## rhombohedral ordered In₀.₄Ga₀.₆As [#160], +2% (0001) biaxial strain
PW91 results
remark: doubtful: the gap is so narrow that the bands may be crossed or inverted
computed E_g^dir: 0.037 eV
measured: In0.4Ga0.6As (alloy, F-43m): band gap = 0.9 eV (polycrystal, direct, n-type, extrapolated to 0 K, optical absorption)

## rock salt LiBr
rSCAN results
computed E_g^dir: 5.794 eV
measured: band gap = 7.9 eV

## rutile WO₂, +1.2% (001) biaxial strain
DFT-PBEsol results
unit-cell edge length a: 5.026 Å
lattice parameter c: 2.658 Å
D_calc: 10.68 g cm⁻³
average nearest-neighbor distance ⟨d_NN⟩: 1.988 Å
shortest O–neighbor distance in the first coordination shell: 1.988 Å
d_max from O to its first coordination shell: 2.054 Å
measured: unstrained WO2 (P21/c): density = 11.05 g/cm³

## tetragonal IrCoAl₂ [#139]
PET-OMat-S (machine-learned potential) results
formation energy: -0.8 eV atom⁻¹

## triclinic SrFe₂P₄O₁₄ [#2], -1.5% (001) biaxial strain
DFT-PBEsol results
remark: not the ground state; doubtful
harmonic mean of the directional hole effective masses: 1.535 m₀

## tetragonal ZnCdAl [#99], uniaxial [110] strain of -3%
DFT (LDA) results
N(E) within ~0.2 eV of E_F: 0.258 states/eV per atom
avg. Fermi velocity v_F: 10.64 10⁵ m/s
E_strain: 5.620 meV atom⁻¹
stress along the uniaxial loading direction (positive for tension): -3.730 GPa

## orthorhombic Ti₆Co₃Al₇ [#25], +1.2% [100]/[010] shear strain
PET-OMat-S (machine-learned potential) results
E_strain: 0.667 meV atom⁻¹
shear stress σ_s: 1.216 GPa

## trigonal Si₆Ge₅Sn [#156]
MACE-MPA-0 (machine-learned potential) results
K_0: 75 GPa

## hexagonal ordered W₀.₅Mo₀.₅Se₂ [#187]
DFT (LDA) results
remark: without LO-TO splitting
top zone-centre optical mode: 356 1/cm

## CuIn2O4 [Fd-3m]
DFT-PBE results
N(E) within ~0.4 eV of E_F: 0.492 states/eV per atom
spin polarization near E_F: -76.32 %
max. atomic spin moment m_s: 0.593 μ_B

## TaSiC2 [P63mc]
DFT (r2SCAN) results
N(E) within ~0.4 eV of E_F: 0.328 states/eV per atom

## monoclinic ordered SnCd₀.₅Zn₀.₅O₂ [#6]
HSE06@PBE results
computed E_gap: 1.3 eV

## tetragonal BeAu₂ [#139]
DFT-PBEsol results
N(E) within ~0.2 eV of E_F: 0.238 states/eV per atom
avg. Fermi velocity v_F: 11.28 10⁵ m/s
melting point: 828.7 K

## LaPt2B [P6222], +3% biaxial strain in the (0001) plane
DFT-PBE results
N(E) within ~0.4 eV of E_F: 0.366 states/eV per atom
E_strain: 13.53 meV atom⁻¹
mean in-plane normal stress in the tension-positive convention: 3.741 GPa

## In₃Ga₃Se₄Te₂, atomically thin sheet
HSE06@PBE results
computed E_g^dir: 2.127 eV

## tetragonal WVSi₄ [#123]
DFT-PBEsol results
c-axis resistivity scaling figure of merit (ρ_0λ): 31.57 10⁻¹⁶ Ω m²

## hexagonal SnTe₂ [#186]
PBE+D3(BJ) results
K_0: 48 GPa

## MnFePtNi5 [Immm], +1% uniaxial strain along [001]
DFT-PBEsol results
d_max from Ni to its first coordination shell: 2.536 Å
strain averaged over the two transverse directions: -0.348 %

## rock-salt CrN [Fm-3m]
DFT-PBE results
remark: not the ground state
avg. Fermi velocity v_F: 2.146 10⁵ m/s
spin polarization near E_F: 72.38 %
max. atomic spin moment m_s: 2.457 μ_B
measured: ordered moment = 2.4 μB (for Cr, in the orthorhombic phase below the Néel point, by neutron diffraction)

## hexagonal Ti₄CdSnC₂ [#187], +1.2% (0001) biaxial strain
PET-OMAD-S (machine-learned potential) results
cell volume per atom: 15 Å³/atom

## tetragonal LaTaO₄ [#115]
DFT-PBE results
formation energy: -2.9 eV atom⁻¹

## Ti3NiSi4 [Pmm2], at 4 GPa
DFT-PBE results
cell volume per atom: 14 Å³/atom

## orthorhombic LiEuP [#62]
PBE+U results
max. atomic spin moment m_s: 6.730 μ_B

## cubic ordered InSb₀.₂₅P₀.₇₅ [#215], +2.4% (001) biaxial strain
DFT-PBE results
cell volume per atom: 30 Å³/atom